formula & space group & system & experimental value & functional & result \\
\hline
NbSiC$_2$ & P6$_3$mc, #186 & - & - & r2SCAN & lattice parameter a 3.201 angstrom; cell parameter along the c axis 11.09 angstrom \\
ordered Mg$_{0.75}$Zn$_{0.25}$O & C2/m, #12 & copper substitutional on zinc, 1/4 substitution & - & PBE & lattice parameter a 10.03 angstrom; cell length b 3.033 angstrom; cell parameter along the c axis 5.204 angstrom; mean dopant-site bond length (CN = 6) 2.165 angstrom; change in average atomic volume -0.103 % \\
rock-salt ScN & Fm$\bar{3}$m, #225 & silicon substitutional on nitrogen, 1/16 substitution & - & PBE & lattice parameter a 4.582 angstrom; mean dopant-site bond length (CN = 6) 2.456 angstrom; change in average atomic volume 4.322 % \\
γ-MoC & - & - & a = 2.9 Å (γ, hexagonal), density = 8.774 g/cm³ (WC type, 298 K, theoretical, from lattice constants) & PBE & lattice parameter a 2.915 angstrom; cell parameter along the c axis 2.826 angstrom; crystal density 8.620 g/cm3; mean nearest-neighbour distance 2.198 angstrom; minimum nearest-neighbour distance 2.198 angstrom \\
MnSiN$_2$ & Pna2$_1$, #33 & - & a = 5.268, b = 6.513, c = 5.074 Å (293 K, powder XRD, on the paper's own axes) & r2SCAN & lattice parameter a 5.235 angstrom; cell length b 6.445 angstrom; cell parameter along the c axis 5.074 angstrom \\
AlSb & F$\bar{4}$3m, #216 & cadmium substitutional on aluminum, 1/27 substitution & - & PBEsol & lattice parameter a 6.178 angstrom; mean dopant-site bond length (CN = 4) 2.752 angstrom; change in average atomic volume 0.422 % \\
ScZnInO$_4$ & R3m, #160 & titanium substitutional on scandium, 1/4 substitution & - & PBE & lattice parameter a 3.424 angstrom; cell parameter along the c axis 26.85 angstrom; mean dopant-site bond length (CN = 5) 1.937 angstrom; change in average atomic volume -0.781 % \\
Ga$_2$NAs & P$\bar{4}$m2, #115 & - & - & PBE & lattice parameter a 3.647 angstrom; cell parameter along the c axis 5.152 angstrom \\
A15-type V$_3$Ge & - & gallium substitutional on germanium, 1/8 substitution & - & r2SCAN & lattice parameter a 4.739 angstrom; mean dopant-site bond length (CN = 12) 2.663 angstrom; change in average atomic volume 0.185 % \\
Mg$_3$CdZn$_2$O$_6$ & P3m1, #156 & indium substitutional on zinc (site 2 of 2), 1/6 substitution & - & r2SCAN & lattice parameter a 3.322 angstrom; cell parameter along the c axis 16.11 angstrom; mean dopant-site bond length (CN = 4) 2.110 angstrom; change in average atomic volume 2.363 % \\
Se & C2 & - & Se (phase not stated): density = 4.79 g/cm³ (given as specific gravity) & PBE+D3(BJ) & lattice parameter a 7.042 angstrom; cell length b 4.070 angstrom; cell parameter along the c axis 5.128 angstrom; crystal density 5.353 g/cm3; mean nearest-neighbour distance 2.441 angstrom; average distance d$_{avg}$ from Se to the 2 nearest atoms 2.441 angstrom \\
ordered Ba$_{0.5}$Sr$_{0.5}$TiO$_3$ & I4mm, #107 & nitrogen substitutional on oxygen (site 2 of 2), 8.33% N doping & - & PBEsol & lattice parameter a 5.555 angstrom; cell parameter along the c axis 7.972 angstrom; mean dopant-site bond length (CN = 2) 2.012 angstrom; change in average atomic volume 0.674 % \\
Nb$_2$CN & P$\bar{6}$m2, #187 & antimony substitutional on niobium, 25% Sb doping & - & PBEsol & lattice parameter a 3.053 angstrom; cell parameter along the c axis 6.178 angstrom; mean dopant-site bond length (CN = 6) 2.668 angstrom; change in average atomic volume 14.03 % \\
Ta$_3$TiSi$_8$ & C222, #21 & - & - & r2SCAN & lattice parameter a 8.386 angstrom; cell length b 8.617 angstrom; cell parameter along the c axis 4.775 angstrom \\
BaCoF$_4$ & Cmc2$_1$, #36 & - & a = 4.217, b = 14.657, c = 5.866 Å (296 K, diffraction, on the paper's own axes) & PBE & lattice parameter a 4.208 angstrom; cell length b 14.82 angstrom; cell parameter along the c axis 5.978 angstrom \\
TiNbC$_2$ & R$\bar{3}$m, #166 & - & - & r2SCAN & lattice parameter a 3.121 angstrom; cell parameter along the c axis 15.26 angstrom \\
AgInS2 & Fdd2 & Zn substituting for Ag, under -1% of biaxial strain in the (110) plane, 1 in 8 & - & PBEsol & lattice parameter a 8.122 angstrom; cell length b 8.282 angstrom; cell parameter along the c axis 11.23 angstrom; mean dopant-site bond length (CN = 4) 2.358 angstrom; change in average atomic volume -0.142 % \\
BaPbHf$_2$O$_6$ & P4/mmm, #123 & - & - & r2SCAN & lattice parameter a 4.142 angstrom; cell parameter along the c axis 8.279 angstrom; crystal density 9.322 g/cm3; mean nearest-neighbour distance 2.237 angstrom; average distance d$_{avg}$ from Pb to the 12 nearest atoms 2.921 angstrom \\
PbS & P6$_3$mc, #186 & - & - & rev-vdW-DF2 & lattice parameter a 4.107 angstrom; cell parameter along the c axis 7.455 angstrom \\
GeSi$_2$ & Cm, #8 & gallium substitutional on germanium (site 3 of 4), 1/12 substitution & - & PBE & lattice parameter a 10.95 angstrom; cell length b 3.883 angstrom; cell parameter along the c axis 13.13 angstrom; mean dopant-site bond length (CN = 4) 2.444 angstrom; change in average atomic volume 0.057 % \\
Ta$_2$NbN$_3$ & P$\bar{6}$, #174 & zirconium substitutional on tantalum (3-fold site), 16.7% Zr doping & - & PBE & lattice parameter a 5.252 angstrom; cell parameter along the c axis 2.932 angstrom; mean dopant-site bond length (CN = 3) 2.110 angstrom; change in average atomic volume 1.029 % \\
InScN2 & P4/mmm & Ti substituting for Sc, 1 in 8 & - & PBEsol & lattice parameter a 3.209 angstrom; cell parameter along the c axis 4.593 angstrom; mean dopant-site bond length (CN = 6) 2.195 angstrom; change in average atomic volume -0.980 % \\
Sn$_2$CGe & P3m1, #156 & - & - & PBE & lattice parameter a 3.941 angstrom; cell parameter along the c axis 6.717 angstrom \\
ordered In$_{0.5}$Al$_{0.5}$P$_{0.5}$As$_{0.5}$ & Pmm2, #25 & lead substitutional on aluminum, 1/8 substitution & - & r2SCAN & lattice parameter a 4.124 angstrom; cell length b 4.130 angstrom; cell parameter along the c axis 5.830 angstrom; mean dopant-site bond length (CN = 4) 2.753 angstrom; change in average atomic volume 2.765 % \\